Simulation summary

formula; symmetry; method; E_form [eV atom⁻¹]; experimental value
Ni2Cu3Ga8; Cmmm; r2SCAN; -0.20; -
Fe5CoIr6; C2/m, monoclinic; r2SCAN; -0.14; -
CaHgCl2; R-3m, rhombohedral; r²SCAN+rVV10; -1.99; -
CaZnGa4; Cmcm, orthorhombic; r2SCAN; -0.26; -
Mg2ZrSnO6; R3, rhombohedral; r2SCAN; -2.85; -
Rb2Ag2SrCl6; C2/m, monoclinic; r²SCAN+rVV10; -1.81; -
CrSe3; P2_1/m, monoclinic; r²SCAN+rVV10; -0.42; -
ThVN3; P1, triclinic; r2SCAN; -1.49; -
La2Ni4SnSb3; P-4m2, tetragonal; r2SCAN; -0.73; -
ZrSb; P2_13, cubic; r2SCAN; -0.81; -
Pd4Au3Ga2; C2/m, monoclinic; r2SCAN; -0.35; -
(VO)2F4·3H2O; C2/c, monoclinic; r²SCAN+U+rVV10; -1.94; -
La3Mg4Ge4; Immm, orthorhombic; r2SCAN; -0.67; -
LaYGeS; R3m, rhombohedral; r²SCAN+rVV10; -1.70; -
NaLiCaCl4; Imma; r²SCAN+rVV10; -2.40; -
Zr2NiAl8; P4/mmm, tetragonal; r2SCAN; -0.51; -
Y8ZnAl2; C2/m, monoclinic; r2SCAN; -0.21; -
sodium iodate (NaIO3); Pnma, orthorhombic; r2SCAN; -0.96; formation enthalpy = -481.8 kJ/mol (298.15 K, National Bureau of Standards evaluation of thermochemical measurements)
C14H9ClN2O2S; P-1, triclinic; r²SCAN+rVV10; -0.03; -
LiSr2Nb3O10; C2, monoclinic; r2SCAN; -3.04; -
AgPdTe; F-43m, cubic; r2SCAN; -0.19; -
Na2HfSe3; C2/m, monoclinic; r2SCAN; -1.54; -
Rb5ZnO2Te; P4/mmm, tetragonal; r²SCAN+rVV10; -1.21; -
Ba3CuSb2O9; Cc, monoclinic; r²SCAN+U; -2.27; -
Sr5GeSi2; I4/mcm, tetragonal; r2SCAN; -0.55; -
Pm6ReO12; R-3, rhombohedral; r2SCAN; -3.32; -
K6RaBr8; Fm-3m, cubic; r²SCAN+rVV10; -2.03; -
La2Zn3Ga5; P-4m2; r2SCAN; -0.56; -
InMo6Se8 Chevrel phase; -; r2SCAN; -0.58; -
K4CuMg3F12; I4/mmm, tetragonal; r²SCAN+U; -3.29; -
LiYbFeF6; P-1, triclinic; r²SCAN+U; -3.38; -
Tb5Mg24; I-43m, cubic; r2SCAN; -0.06; -